Computed values

Mn2AuZn in P4/mmm, sheared by +2.25% between the [001] and [110] axes by SevenNet-l3i5 (machine-learned potential) (remark: doubtful: it relaxed to a cell whose proportions differ from the given one's by over 8%) -> energy relative to the unstrained cell 1.145 meV/atom, shear stress 1.030 GPa
lanthanum fluoride (LaF3) in P-3m1, pressure: 12 GPa by HSE06@PBE (remark: doubtful: the result may have an error that comes from the set-up or the analysis) -> calculated band gap 10.59 eV; vs lab value: LaF3 (P-3c1) at ambient pressure: band gap = 9.7 eV
NiPt in R-3m, +2% (0001) biaxial strain by GGA-PBE -> net moment 0.50 μB/atom; vs lab value: unstrained Ni0.5Pt0.5 (alloy, Fm-3m): saturation moment per atom = 0.22 μB (average moment per atom)
β-quartz silica, uniaxially strained by -1.2% along [1-100] by HSE06@PBE -> calculated band gap 7.39 eV; vs lab value: unstrained SiO2 (amorphous, fused silica): band gap = 8.7 eV
GaAl2N3 in P3m1, uniaxially strained by +1% along [0001] by r2SCAN+D3(BJ) -> mean electron mass 0.26 m_e
Si4GeSn3 in Cm by PET-MAD-S 1.6 (machine-learned potential) -> bulk modulus 62 GPa
YNbO4 in P21 by MACE-MPA-0 (machine-learned potential) -> volume 12.5 Å³/atom; vs lab value: YNbO4 (C2/c): volume = 12.36 Å³/atom (diffraction)
rutile hafnium oxide, uniaxially strained by +2% along [110] by GGA-PBEsol -> mean electron mass 0.71 m_e